Within r2SCAN meta-GGA, Ga2Te5 [I4/m] is found to have an elastic stiffness constant C33 of 65.54 GPa, an elastic stiffness constant C44 of 16.01 GPa, a Poisson's ratio (Hill) of 0.139, a longitudinal wave velocity of the polycrystalline aggregate of 2.752 km s⁻¹, a polycrystalline shear wave velocity of 1.782 km s⁻¹ and a Debye temperature from elastic wave velocities of 181.9 K.
Cu4Ca2Se3S [Cm] was studied in PET-MAD-S 1.6 (machine-learned potential), where its polycrystalline shear wave velocity equals 2.334 km s⁻¹ and its Debye temperature from elastic wave velocities equals 291.7 K.
Within SevenNet-0 (machine-learned potential), Sn4Cu2Bi [R-3m] (remark: without LO-TO splitting) is found to have a top zone-centre optical mode of 134 cm^-1.
IrDySi3 [I4mm] was studied in LDA (VWN), where its density of states N(E) averaged over approximately E_F ± 0.2 eV equals 2.416 states/eV per atom, its spin polarization near E_F equals -89.77 % and its largest on-site spin moment equals 4.657 Bohr magnetons. In the lab, it shows an ordered moment of 8.7 μB (for Dy, average moment, incommensurate modulated structure, 161Dy Mossbauer).
B11 AgTi [P4/nmm] (shear strain of +3.6% between the [100] and [001] directions) was studied in DFT-LDA, where its theoretical band gap equals 0.00 eV.
Zn2Ag4CaSr5 [C2/m] (under 8 GPa) was studied in mBEEF, where its theoretical band gap equals 0.00 eV.
L12 FeNi3 [Pm-3m] was studied in TM, where its density of states N(E) averaged over approximately E_F ± 0.4 eV equals 0.776 states/eV per atom, its spin polarization near E_F equals -62.40 % and its largest on-site spin moment equals 2.944 Bohr magnetons. When it is measured, the ordered moment is 2.97 μB (for Fe, neutron diffraction).
HfZrIr4Ga2 [Cmmm] was studied in SevenNet-l3i5 (machine-learned potential), where its mean atomic volume equals 15.9 Å³ per atom.
Al3Pt4La [R-3m] was studied in DFT (PBEsol), where its E_f equals -1.07 eV/atom.
Within PET-OMat-S (machine-learned potential), Sn2AuCu2 [P3m1] is found to have a Hill-averaged shear modulus G_H of 7.77 GPa, a Young's modulus E in the Hill approximation of 22.61 GPa, an elastic stiffness constant C11 of 92.49 GPa, an elastic stiffness constant C12 of 88.74 GPa, an elastic stiffness constant C13 of 58.50 GPa and an elastic stiffness constant C33 of 144.9 GPa.
VTaC [P31m] was studied in GAM, where its density of states N(E) averaged over approximately E_F ± 0.2 eV equals 0.483 states/eV per atom.
Within RPA@r²SCAN, Al2ZrSi2 [P-3m1] is found to have an E_f of -0.23 eV/atom.
GaTi4C2Se [P-6m2] was studied in AM05, where its density of states N(E) averaged over approximately E_F ± 0.2 eV equals 0.264 states/eV per atom.
VMo [P4/mmm] (3 + 3 superlattice) was studied in HSE06 hybrid DFT, where its density of states N(E) averaged over approximately E_F ± 0.4 eV equals 0.657 states/eV per atom.
Within PBEsol+DMFT, half-Heusler FeTiTe is found to have a theoretical band gap of 0.93 eV.
Within HSE12s, AlInAgZr [Pmmm] is found to have a theoretical band gap of 0.00 eV.